When TiIrO4 (space group P21/c) is calculated with DFT (PBE), the density of states within about 0.4 eV of the Fermi level is 0.457 states/eV per atom.

We ran PBE+D3(BJ) on a sheet of tetragonal FeTe (space group #129) (1 layer) and found that its work function is 4.23 eV. Measurements on FeTe (P4/nmm) find a work function of 4.43 eV (film, 10 layers, (001) face, UPS).

When the (11-20) GeSiCSn surface (space group #156) (7.5 Å film) is calculated with DFT (PBE), the ionization energy is 4.55 eV.

When the (001) surface of Hf2TiCN2 (space group I4/mmm) (20.6 Å film) is calculated with r²SCAN+SOC, the surface energy is 1.15 J/m2.

We ran DFT (PBE) on an O-for-F substitution (O_F) in Li2F (space group #164) (1 in 9) and found that its substitution energy is -0.02 eV.

When the (001) cubic Na3SbSe4 surface (space group #217) (7.4 Å film) is calculated with r²SCAN+D4 (remark: doubtful: it includes the strain energy of another functional's geometry), the surface energy is 0.28 J/m2.

When alpha-NaHg is calculated with PET-OMat-S (machine-learned potential), the volume is 26.6 Å³/atom. In experiments on it, the volume is 25.26 Å³/atom (diffraction).

We ran PBE+D3(BJ) on ordered In0.5Ga0.5As0.75P0.25 (space group #8) (remark: doubtful: so small a gap may close between the k-points) and found that its computed band gap is 0.02 eV.

When a Bi-for-Mg substitution (Bi_Mg) in MgIn2HfO6 (space group #164) (1 in 4) is calculated with DFT (PBEsol), the substitution energy is 2.61 eV.

When Pb substituting for Ag in AgLi5AlSn (space group R3m) (1 in 4) is calculated with revTPSS (remark: doubtful: it includes the strain energy of another functional's geometry), the substitution energy is 0.40 eV.

When the (11-20) surface of WC-type NbN (space group P-6m2) (5.9 Å film) is calculated with PW91, the computed band gap is 0.00 eV. In experiments on bulk NbN (phase not stated), the band gap is 0 eV (a metal, no gap).

When AlIn3Sb3N (space group R3m) is calculated with DFT (PBEsol), the energy of mixing from In4Sb3N and Al4Sb3N in the P-43m structure is -20.90 meV/atom.

We ran DFT (PBE) on the (0001) CdIn3 surface (space group #194) (8.1 Å film) (remark: doubtful) and found that its density of states at the Fermi level is 0.646 states/eV per atom.

We ran PET-OMat-S (machine-learned potential) on the (11-20) ordered CdS0.8Se0.2 surface (space group #160) (6.3 Å film) and found that its surface energy is 0.35 J/m2.

When the (010) YCN surface (space group #12) (3.7 Å film) is calculated with DFT (PBEsol), the electron affinity is 4.21 eV.

When a Bi-for-S substitution (Bi_S) (site 2 of 6) in ordered SnS1.5Se0.5 (space group #156) (16.7% Bi) is calculated with PBE+D3(BJ), the lattice constant a is 3.727 Å, the lattice constant c is 23.89 Å, the mean distance from the doped site to its 3 nearest neighbours is 3.107 Å and the change in volume per atom is 2.626 %.

We ran DFT-LDA on an As-for-C substitution (As_C) in Ge5C (space group #189) (25% As) (remark: doubtful) and found that its density of states within about 0.4 eV of the Fermi level is 0.171 states/eV per atom.

When Fe3RuZn2Ge2 (space group I4mm) is calculated with DFT-LDA, the density of states within about 0.4 eV of the Fermi level is 0.997 states/eV per atom, the spin polarisation near the Fermi level is -47.94 % and the largest spin moment on one atom is 1.650 μB.

We ran MACE-MPA-0 (machine-learned potential) on H substituting for N (site 3 of 3) in Hf4ZrN5 (space group C2/m) (1 in 15) and found that its substitution energy is 3.08 eV.

We ran r²SCAN+rVV10 on a (100) film of ordered Hf0.5Ti0.5Si (about 7 Å thick (on the ordered crystal's own axes)) and found that its density of states within about 0.2 eV of the Fermi level is 0.527 states/eV per atom.

We ran PET-OMat-S (machine-learned potential) on the (010) surface of MnP-type ZrTe (space group Pnma) (5.6 Å film) and found that its surface energy is 0.83 J/m2.

We ran DFT (PBE) on a neutral Si-on-Ti antisite (Si_Ti) (site 3 of 3) in WTi3Si4 (space group #25) (under -0.5% of biaxial strain in the (001) plane ({10-10} on the underlying hexagonal axes), 32-atom cell) and found that its mean outward shift of the defect site's first shell of neighbours is -0.021 Å and its largest shift of a host atom is 0.111 Å.

We ran LAK on the (311) antifluorite Mg2Ge surface (5.8 Å film) and found that its computed band gap is 0.00 eV. As measured, bulk Mg2Ge (antifluorite, Fm-3m) has a band gap of 0.54 eV (298 K).

We ran PBE+D3(BJ) on a neutral Sb vacancy defect (Vac_Sb) (site 1 of 4) in ordered Sb2S0.5Te2.5 (space group #1) (30-atom cell) and found that its largest shift of a host atom is 0.232 Å.